Formula & Space group & System & Theory & Remark & Result & experiment \\
\hline
Sn3TiS4Se4 & P3m1 & - & r²SCAN0 & - & calculated minimum direct band gap 1.944 eV & - \\
wurtzite magnesia & - & - & GW (G₀W₀@PBE) & - & calculated minimum direct band gap 5.768 eV & MgO (NaCl type, Fm-3m): band gap = 8.0 eV \\
trisilver arsenide & #25 & biaxial ε$_∥$ = -2%, (001) plane & PBEsol & - & mean density of states in a window of roughly ±0.2 eV centred on E$_F$ 0.309 states/eV per atom; average Fermi velocity 7.589 10⁵ m/s; E$_{strained}$ − E$_{unstrained}$ 4.942 meV atom⁻¹; direction-averaged in-plane stress σ$_{ip}$ (positive for tension) -2.197 GPa & - \\
WMo$_2$Re$_2$S$_{10}$ & - & 2D form & AM05 & - & E$_{vac}$ − E$_{CBM}$ 4.28 eV & - \\
SiSI2 & C2/m & on the lattice of SiSeI2 & LDA & - & calculated VBM–CBM gap 0.00 eV & - \\
PbCdSe2 & R-3m & - & SevenNet-0 (machine-learned potential) & - & bulk modulus B$_0$ 55 GPa & - \\
copper antimony disulphide & #12 & - & PET-MAD-S 1.6 (machine-learned potential) & - & bulk modulus B$_0$ 67 GPa & CuSbS2 (Pnma): bulk modulus = 49 GPa (single crystal, synchrotron single-crystal XRD in neon) \\
LuInGa$_2$O$_6$ & #8 & - & HSE06 & - & calculated minimum direct band gap 3.491 eV & - \\
KScPb2O6 & Amm2 & - & r2SCAN & doubtful & mean density of states in a window of roughly ±0.2 eV centred on E$_F$ 0.038 states/eV per atom & - \\
Mg$_2$PdZn & #123 & uniaxial [110] strain of -3%, laterally clamped & PET-OMat-S (machine-learned potential) & - & E$_{strained}$ − E$_{unstrained}$ 6.398 meV atom⁻¹; stress along the uniaxial loading direction (positive for tension) -4.152 GPa & - \\
ordered Sn$_{0.5}$Si$_{0.5}$O$_2$ & #141 & - & r2SCAN & - & electron band mass 0.29 m_e & - \\
Mg$_2$ZnO$_3$ & #164 & uniaxially strained by -1.6% along [0001] & r²SCAN+D4 & - & calculated VBM–CBM gap 4.06 eV & - \\